B1WC gives PdTl$_{2}$F$_{6}$ (Fm$\bar{3}$m) a volume of 17.3 Å³ per atom.
rMS-RPBEl predicts that ordered Sc$_{0.75}$Al$_{0.25}$N (Pm$\bar{3}$m) (+3% biaxial strain parallel to (001)) has a volume of 11.5 Å³ per atom.
PBEsol predicts that CoCu3Al2 (Cmmm) has a volume of 12.0 Å³ per atom.
PBEsol gives Ca2AlSn3Ge4 (Cm) a volume of 24.4 Å³ per atom.
PBEsol predicts that ordered Mg$_{0.5}$Zn$_{0.5}$O (R3m) (+1% biaxial strain parallel to (0001)) has a volume of 12.0 Å³ per atom.
LAK predicts that cadmium tin arsenide (P$\bar{4}$m2) has a volume of 30.0 Å³ per atom.
TM gives SnTl$_{2}$Se$_{2}$O$_{8}$ (R$\bar{3}$m) a volume of 15.8 Å³ per atom.
LAK predicts that SnPbSi$_{2}$O$_{8}$ (C2/m) has a volume of 10.4 Å³ per atom.
PBEsol gives BaFe$_{2}$C$_{2}$ (I4/mmm) a volume of 13.5 Å³ per atom.
r²SCAN+D3(BJ) gives SeTe2 (P1) a volume of 31.6 Å³ per atom.
LDA predicts that CdZnSe2 (P-4m2) (-2% biaxial strain in the (001) plane) has a volume of 23.8 Å³ per atom.
HSE06 gives BaSeI (C2/m) a volume of 40.1 Å³ per atom.
r2SCAN predicts that ReAlPb (P4/nmm) has a volume of 19.4 Å³ per atom.
PBEsol predicts that Cs2RbCdF6 (C2/m) has a volume of 20.9 Å³ per atom.
PBEsol gives PtAu$_{2}$Al (I$\bar{4}$m2) a volume of 15.7 Å³ per atom.
rVV10 predicts that ordered Hf$_{0.5}$Zr$_{0.5}$SeTe (P2/m) has a volume of 28.8 Å³ per atom.
PBEsol gives In$_{4}$Sb$_{3}$Bi (Amm2) a volume of 35.5 Å³ per atom.
MACE-MPA-0 (machine-learned potential) gives Z phase (TaCrN) (+1% biaxial strain parallel to (100)) a volume of 11.3 Å³ per atom.
PBEsol predicts that TaMoVCrC$_{2}$ (P4mm) has a volume of 11.2 Å³ per atom.
r2SCAN predicts that ZrTiC (C2/m) has a volume of 15.2 Å³ per atom.
PBEsol predicts that InAl$_{2}$P$_{2}$Sb (Cm) (ε_[100] = -1.2%, uniaxial) has a volume of 24.5 Å³ per atom.
PET-MAD-S 1.6 (machine-learned potential) predicts that CaCd$_{5}$As$_{4}$ (P$\bar{3}$m1) has a volume of 23.7 Å³ per atom.
HSE06 predicts that TiPtIn (P6$_{3}$/mmc) has a volume of 17.2 Å³ per atom.
OFR2 predicts that Mg$_{2}$Pd$_{3}$Sb (P$\bar{3}$m1) (+2.4% biaxial strain parallel to (0001)) has a volume of 16.8 Å³ per atom.
SevenNet-0 (machine-learned potential) gives ordered AgTa$_{0.5}$Nb$_{2.5}$O$_{8}$ (P1) a volume of 13.1 Å³ per atom.
HSE06 gives Ga$_{4}$NAs$_{2}$Sb (I$\bar{4}$2m) a volume of 20.5 Å³ per atom.
LDA gives MgBiO$_{3}$ (R$\bar{3}$) (+1% biaxial strain parallel to (10$\bar{1}$0)) a volume of 13.6 Å³ per atom.
r2SCAN predicts that Ba8SiGe3O16 (Pm) has a volume of 16.7 Å³ per atom.
HISS+SOC predicts that ordered Cd$_{0.5}$Zn$_{0.5}$S$_{0.75}$Te$_{0.25}$ (R3m) (-1% biaxial strain parallel to (0001)) has a volume of 24.0 Å³ per atom.
r2SCAN predicts that Si (C2/m) has a volume of 20.9 Å³ per atom. Experimentally, Si (Fd-3m) has a volume of 20.02 Å³/atom (298 K, diffraction).
PET-OMAD-S (machine-learned potential) gives hexagonal magnesium diboride (ε_[11$\bar{2}$0] = -3%, uniaxial) a volume of 9.3 Å³ per atom. As measured, unstrained MgB2 (P6/mmm) has a volume of 9.68 Å³/atom (diffraction).
r²SCAN+SOC predicts that LaIn$_{2}$BiS$_{4}$ (P2/m) has a volume of 27.7 Å³ per atom.